{"compound": "KAg2SbS4", "space_group": "#121", "method": "revPBE+D3", "lattice parameter a [Å]": 6.890, "unit cell dimension c [Å]": 8.048, "experimental value": "a = 6.886, c = 8.438 Å (crystal structure determination)"}